DFT results

MACE-MPA-0 (machine-learned potential) run on TiZrO2S2 (space group Cmmm) finished: bulk modulus B_0 = 105 GPa
WC run on anti-Ruddlesden–Popper Bi2Ca4O finished: calculated bandgap energy = 0.7 eV
PET-OMat-S (machine-learned potential) run on HfSi5N8 (space group I-4) (remark: doubtful: the cell is unstable against strain in DFT) finished: C44 = 133.8 GPa, ν_H = 0.368, polycrystalline longitudinal sound velocity = 7.979 km/s, aggregate shear-wave velocity V_S = 3.641 km/s, Debye temperature derived from elastic moduli = 554.7 K
PET-OMat-S+D3(BJ) (machine-learned potential) run on HgMgSe2 (space group Pm), -0.5% biaxial strain in the (001) plane finished: energy relative to the unstrained structure = 0.305 meV atom⁻¹, mean biaxial stress (tension positive) = -0.358 GPa
GW (G0W0@PBE) run on InYSc2O6 (space group R3) finished: calculated bandgap energy = 5.2 eV
DFT-PBE run on Ba2PbMoO6 (space group P4/mmm) finished: ρ_calc = 7.139 g cm⁻³, mean nearest-neighbour (NN) spacing = 2.228 angstrom, length of lattice vector a = 4.263 angstrom, cell length c = 8.625 angstrom, Pb-site bond length averaged over the 6 nearest neighbours = 2.231 angstrom
MACE-MPA-0 (machine-learned potential) run on rutile-type iron(II) fluoride, -1% biaxial strain in the (001) plane finished: cell volume per atom = 13 Å3/atom [experiment: unstrained FeF2 (P42/mnm): volume = 12.16 Å³/atom (diffraction)]
DFT (LDA) run on fcc lanthanum (space group Fm-3m) finished: bulk modulus B_0 = 29 GPa [experiment: bulk modulus = 24.8 GPa (fcc)]
DFT-r2SCAN run on Hf2ZrGeO8 (space group R3m) finished: length of lattice vector a = 3.557 angstrom, cell length c = 34.18 angstrom, ρ_calc = 8.628 g cm⁻³, mean nearest-neighbour (NN) spacing = 2.110 angstrom
PET-MAD-S 1.6 (machine-learned potential) run on PbSi3C2Ge2 (space group Cmm2), -3% uniaxial strain along [001], other dimensions held finished: energy relative to the unstrained structure = 6.804 meV atom⁻¹, uniaxial stress σ (positive in tension) = -4.451 GPa
DFT-PBEsol run on InScN2 (space group P4/mmm) finished: formation energy = -0.9 eV atom⁻¹
MACE-MPA-0 (machine-learned potential) run on BiAg2Au (space group P-6m2) finished: min. optical phonon freq. at Γ (imag. as negative) = 27.70 cm-1
CHGNet 0.3.0 (machine-learned potential) run on tin monoxide (space group Fm-3m) finished: maximum phonon frequency at Γ (simulation cell) = 295.0 cm-1
PET-MAD-S 1.6 (machine-learned potential) run on Al11Ga (space group Amm2) finished: cell volume per atom = 16 Å3/atom
MACE-MPA-0 (machine-learned potential) run on MgTeO (space group R3) finished: bulk modulus B_0 = 54 GPa
MACE-MPA-0 (machine-learned potential) run on Zr2TiS6 (space group P-3m1) finished: min. optical phonon freq. at Γ (imag. as negative) = 27.64 cm-1
DFT-PBE run on HfTi2CN2 (space group P-3m1) finished: cell volume per atom = 11 Å3/atom
PET-MAD-S 1.6+D3(BJ) (machine-learned potential) run on Zr3Si3N8 (space group P-6) finished: C44 = 36.55 GPa, ν_H = 0.348, polycrystalline longitudinal sound velocity = 6.242 km/s, aggregate shear-wave velocity V_S = 3.012 km/s, Debye temperature derived from elastic moduli = 425.0 K
DFT-PBEsol run on Al2CS (space group R3m) finished: calculated bandgap energy = 0.8 eV
DFT (LDA) run on Mn3Pt (space group Pm-3m) (remark: not the ground state) finished: spin polarization near E_F = 15.84 %, highest spin moment of any atom = 0.588 Bohr magnetons [experiment: ordered moment = 3 μB (for Mn, give or take 0.3, at 77 K, by neutron diffraction, on a powder)]
DFT-PBE run on Co7GeSi (space group P3m1), at 6 GPa finished: length of lattice vector a = 3.934 angstrom, cell length c = 7.272 angstrom, ρ_calc = 8.746 g cm⁻³, mean nearest-neighbour (NN) spacing = 2.349 angstrom, shortest Co nearest-neighbour distance = 2.295 angstrom, longest Co bond length in the first coordination shell = 2.955 angstrom
DFT-PBEsol run on NiCoFeMn (space group P3m1), on the lattice of MnFePdNi (remark: doubtful) finished: net magnetization = 0.5 μ_B/atom [experiment: unstrained NiCoFeMn (fcc, Fm-3m): saturation moment per atom = 0.19 μB (as-cast, not at 0 K)]
DFT-r2SCAN run on Cd4S2SeTe (space group Cm) finished: directionally averaged hole effective mass (harmonic mean) = 0.332 m_e
DFT-r2SCAN run on SnS2 (space group I-42d) finished: cell volume per atom = 29 Å3/atom
DFT-r2SCAN run on SnAuCu (space group I4/mmm) finished: calculated bandgap energy = 0.0 eV
DFT-PBE run on yttrium scandate (space group Pnma), +3% biaxial strain in the (001) plane finished: cell volume per atom = 13 Å3/atom
PET-OMat-S (machine-learned potential) run on IrPt3Ge4 (space group Pm) finished: bulk modulus B_0 = 145 GPa
PET-OMat-S (machine-learned potential) run on Nb3TaP4 (space group C2/m) finished: min. optical phonon freq. at Γ (imag. as negative) = -87.94 cm-1
PBE0@PBE run on lead indium niobate (space group P4/mmm) finished: calculated bandgap energy = 3.4 eV
DFT-PBE run on Sn4FeNd (space group I4/mcm) (remark: 4f levels left out) finished: calculated E_CBM − E_VBM over the mesh k-points only (may exceed the true E_g, taken as 0 if below 0.1 eV) = 0.00 eV
SCAN run on TiMoSe2Te2 (space group P-6m2), on the lattice of WMoSe2Te2 finished: D(E) averaged from about 0.2 eV below to about 0.2 eV above E_F = 0.494 states/eV per atom
SevenNet-l3i5 (machine-learned potential) run on sodium tantalate (space group Amm2) finished: formation energy = -2.6 eV atom⁻¹ [experiment: NaTaO3 (orthorhombic perovskite, Pnma): formation enthalpy = -1378 kJ/mol (powder, 298 K, oxide melt solution calorimetry with thermochemical cycle)]